Simulation summary

When Nb2MoS6 (niobium molybdenum sulfide) (#8) is calculated with r2SCAN+D3(BJ), the average DOS within approximately ±0.4 eV of the Fermi level is 0.333 states/eV per atom and the highest zone-center phonon frequency of the computed cell is 411.9 1/cm.
When magnesium metagermanate (#11) is calculated with r2SCAN+rVV10, the enthalpy of formation is -2.36 eV/atom. Measurements on MgGeO3 (phase not stated) find a formation enthalpy of -1208.3 kJ/mol (298 K).
We ran HSE06 on B2AsSb (R3m) (+3% uniaxial strain along [1-100], other dimensions held) and found that its calculated minimum direct band gap is 1.686 eV.
When GaAl2N3 (gallium aluminum nitride) (#164) (external pressure of 4 GPa) is calculated with DSH, the calculated electronic band gap is 5.01 eV. In the lab, GaAl2N3 (alloy, P63mc) shows a band gap of 4.87 eV (film, optical transmittance and reflectance).
We ran r2SCANh on F4SbTl (#5) (in the TlAsF4 lattice) and found that its calculated minimum direct band gap is 4.841 eV.
We ran r2SCAN on full-Heusler Co2FeGa (ε_biax = +1.6% in the (001) plane) and found that its average DOS within approximately ±0.2 eV of the Fermi level is 0.442 states/eV per atom, its average Fermi velocity is 4.558 10⁵ m/s, its spin polarization ratio near the Fermi energy is -16.98 %, its largest atomic spin magnetic moment is 2.974 μ_B, its energy difference ΔE with respect to the unstrained lattice is 4.834 meV/atom and its mean in-plane stress σ∥ (positive = tensile) is 3.913 GPa.
When AsIn4N2P (#82) (ε_biax = +3% in the (001) plane) is calculated with PBEsol, the calculated electronic band gap is 0.00 eV.
When WHfMoO6 (tungsten hafnium molybdenum oxide) (#1) is calculated with optPBE-vdW (remark: not the ground state), the calculated electronic band gap is 0.00 eV.
We ran AM05 on A15 vanadium-gallium (ε_biax = +3% in the (001) plane) and found that its average volume per atom is 13.7 Å³ per atom.
We ran r2SCAN on ordered MgS0.2Se0.6Te0.2 (#160) and found that its volumetric mass density is 3.198 g/cc, its avg. NN distance rNN is 2.561 angstrom, its a is 4.232 angstrom, its c lattice constant is 52.02 angstrom and its mean distance d_avg of the 4 nearest atoms from the Mg site is 2.598 angstrom.
When Cr2MoVN4 (chromium molybdenum vanadium nitride) (#156) (ε_biax = +2.4% in the (0001) plane) is calculated with PBEsol, the calculated electronic band gap is 0.00 eV.
We ran PET-OMat-S (machine-learned potential) on beta-germanium nitride (-3% biaxial (10-10) strain at constant perpendicular cell length) and found that its energy difference ΔE with respect to the unstrained lattice is 31.42 meV/atom and its mean in-plane stress σ∥ (positive = tensile) is -14.00 GPa.
We ran PBEsol on TiW3N4 (titanium tungsten nitride) (#187) and found that its volumetric mass density is 13.83 g/cc, its avg. NN distance rNN is 2.137 angstrom, its a is 2.824 angstrom, its c lattice constant is 11.39 angstrom and its mean distance d_avg of the 6 nearest atoms from the W site is 2.172 angstrom.
When In2Ga3BSb6 (Pmm2) is calculated with r2SCAN+SOC, the average DOS within approximately ±0.4 eV of the Fermi level is 0.070 states/eV per atom.
When AsBrCd2 (#122) is calculated with r2SCAN+D3(BJ), the directionally averaged hole effective mass (harmonic mean) is 0.880 m0.
When Al3PAs2 (Cmc21) is calculated with PET-OMat-S (machine-learned potential), the bulk modulus is 71 GPa.
We ran rVV10 on OsO4 (I-42m) (at 4 GPa) and found that its lowest optical phonon frequency at Γ (imaginary shown as negative) is 154.3 1/cm.
When ZrVN (zirconium vanadium nitride) (#156) is calculated with r2SCAN, the e-ph resistivity at 300 K (I ∥ ab) is 48.51 μΩ cm, the phonon-limited resistivity along the c axis at 300 K is 33.96 μΩ cm, the electron-phonon interaction constant lambda is 0.277 and the electron mean free path (EMFP) at 300 K is 5.987 nm.
We ran PET-MAD-S 1.6 (machine-learned potential) on the Ta-Ag-Ga compound TaAgGa (#129) and found that its lowest optical phonon frequency at Γ (imaginary shown as negative) is 50.94 1/cm.
We ran HSE06 on ordered Zr0.5Ti0.5O2 (#5) (ε_biax = -3% in the (001) plane) and found that its calculated electronic band gap is 3.98 eV. Measurements on unstrained Zr0.5Ti0.5O2 (alloy, Pbcn) find a band gap of 3.65 eV (diffuse reflectance at room temperature).
When the Li-Zr-Ru-Bi compound LiZrRuBi (#216) is calculated with HSE06, the calculated electronic band gap is 1.27 eV.
We ran HSE06 on Al4PAs2Sb (P-4m2) and found that its calculated minimum direct band gap is 1.665 eV.
When Zr3Pt4P4 (zirconium platinum phosphide) (#121) is calculated with PBEsol, the directionally averaged hole effective mass (harmonic mean) is 0.286 m0, the Voigt–Reuss–Hill shear modulus is 39.43 GPa, the modulus of elasticity (Hill average) is 107.6 GPa, the elastic constant C11 is 169.2 GPa and the elastic constant C12 is 117.6 GPa.
We ran PBEsol on CdO6SiY2 (#148) and found that its bulk modulus is 143 GPa.